First-principles data

r²SCAN for the defects, against the other code's G0W0 band edges predicts that ilmenite-type potassium metaantimonate has a p-type limit of E_F − E_V(G0W0) of 2.05 eV and an n-type doping limit below the G0W0 CBM of 0.03 eV.

a hybrid's calculation of manganese's light (HSE06 ΔSCF on r²SCAN+U's structure, scaled to measurement) predicts that Li2ZnSiS4 (space group Pna21) has an E_em(Mn²⁺) of 2.121 eV.

r2SCAN predicts that TaV2C (space group P63/mmc) has a volume per atom of 12.7 A^3/atom.

G0W0@r²SCAN predicts that orthorhombic calcium zirconate has a calculated G0W0 band gap of 6.31 eV.

r2SCAN gives Ag3 In3 Mg1 (space group #160) a D_calc of 7.76 g/cm3, an energy above the convex hull of competing phases of 47 meV per atom, a cohesive energy of 2.57 eV atom⁻¹ and a density of states at the Fermi level of 0.28 per eV per atom.

r2SCAN gives DyH2 (space group Fm-3m) (remark: 4f moments left out) a total magnetic moment per atom of 0.00 Bohr magnetons per atom.

r2SCAN predicts that ullmannite-type BiIrSe has a volume per atom of 21.3 A^3/atom.

r²SCAN+rVV10 gives LiBiS2 (space group R-3m) a volume per atom of 21.2 A^3/atom.

r2SCAN gives SrAlF5 (space group P21/c) a bulk modulus of 72 GPa.

r²SCAN+rVV10 predicts that Ga1 Sc1 (space group #63) (spin polarization neglected) has a volume per atom of 19.7 A^3/atom. Experimentally, Ga1 Sc1 (Cmcm) has a volume of 19.98 Å³/atom (diffraction).

r2SCAN predicts that Ca6 Li2 Tl1 (space group #69) has a D_calc of 2.47 g/cm3, an energy above the convex hull of competing phases of 22 meV per atom, a cohesive energy of 2.12 eV atom⁻¹ and a density of states at the Fermi level of 0.70 per eV per atom.

PBEsol predicts that a (001) slab of Ru1 Sb1 (space group #62) has an E_vac − E_F of 4.55 eV.

HSE06 predicts that olivine magnesium orthogermanate has a volume per atom of 10.9 A^3/atom. Experiment gives Mg2GeO4 (Fd-3m) a volume of 10.01 Å³/atom (diffraction).

r2SCAN gives AgAlTeS (space group Cc) a total magnetic moment per atom of 0.00 Bohr magnetons per atom.

r2SCAN gives the (111) surface of Li8Nb2O9 (space group P-1) an ionization energy of 5.40 eV.

r²SCAN+rVV10 predicts that a (100) slab of Ag1 S1 Sb1 (space group #62) has an E_surf of 0.40 J/m2.

r2SCAN gives Al3 In1 Te4 (space group #186) a formation energy of -0.46 eV atom⁻¹.

r²SCAN+rVV10 gives ZrTi2Ga5 (space group P4/mbm) a total magnetic moment per atom of 0.00 Bohr magnetons per atom.

r2SCAN gives C3 Sb2 Zr5 (space group #166) an equilibrium crystal shape (ECS) elongation of 1.02, a flatness of the equilibrium crystal shape of 1, a percentage of total facet area from the dominant form in the equilibrium morphology of 27 %, an area-weighted mean surface energy from the Wulff construction of 1.533 J/m2, an E_form (5 nm NP) of -0.722 eV atom⁻¹ and a sphericity of the Wulff shape of 0.93.

r²SCAN+rVV10 gives Ni4 U1 Zn1 (space group #216) a D_calc of 11.35 g/cm3, an energy above the convex hull of competing phases of -7 meV per atom, a cohesive energy of 4.81 eV atom⁻¹ and a density of states at the Fermi level of 0.88 per eV per atom.

r2SCAN gives a (001) slab of Ba1 Cd1 Ni2 (space group #51) an E_vac − E_F of 2.56 eV.

r²SCAN+rVV10 gives Au2 Bi3 Sb1 (space group #148) a bulk modulus of 77 GPa.

r2SCAN gives the (210) surface of Ga15AlN16 (space group Im-3m) an E_surf of 1.43 J/m2.

the study of a defect (r²SCAN, against HSE06's band edges) predicts that a platinum atom occupying a silver lattice site in Ag3 Cu3 P2 S8 (space group #1) has an energy of formation of the defect with the Fermi energy at the gap centre, in the growth limit that favours it of 1.86 eV.